crystal & symmetry & case & lab value & theory & remark & volume per atom [A^3/atom] \\
\hline
rhombohedral ordered Cd0.2Mg0.8S0.8Te0.2 & R3m & - & - & MACE-MPA-0 (machine-learned potential) & - & 26 \\
monoclinic ordered In0.5Ga0.5BN2 & Pm & - & - & r2SCAN & - & 11 \\
rock-salt titanium nitride & Fm-3m & +3% uniaxial strain along [001] & unstrained TiN (Fm-3m): volume = 9.51 Å³/atom (diffraction) & r2SCAN & - & 10 \\
perovskite-type rubidium niobate & Amm2 & +2% biaxial strain in the (001) plane & unstrained RbNbO3 (Amm2): volume = 13.63 Å³/atom (300 K, diffraction) & PBEsol & - & 14 \\
orthorhombic ordered Mg0.4Zn0.6O & Imm2 & -3% biaxial strain in the (010) plane & - & r2SCAN & - & 11 \\
cubic perovskite calcium titanate & - & at 1.5 GPa & CaTiO3 (Pnma) at ambient pressure: volume = 11.18 Å³/atom (298 K, diffraction) & r2SCAN & - & 11 \\
rhombohedral ordered AlP0.4As0.4Sb0.2 & R3m & - & - & PBE+D3(BJ) & - & 23 \\
hexagonal MnNiGe & P6_3/mmc & -2% biaxial strain in the (0001) plane & - & PBE & - & 12 \\
hexagonal MnS (manganese sulfide) & P6_3/mmc & at 2 GPa & MnS (F-43m) at ambient pressure: volume = 21.95 Å³/atom (diffraction) & PET-OMat-S (machine-learned potential) & doubtful: it relaxed to a cell whose proportions differ from the given one's by over 8% & 14 \\
rhombohedral ordered MnZr0.5Ti0.5O3 & R3 & +3.6% biaxial strain in the (0001) plane & - & MACE-MPA-0 (machine-learned potential) & not the ground state & 13 \\
tetragonal SrYGaO4 & I4mm & at 16 GPa & - & PET-MAD-S 1.6 (machine-learned potential) & - & 11 \\
monoclinic ScGaO3 & Cm & - & - & SevenNet-l3i5 (machine-learned potential) & - & 12 \\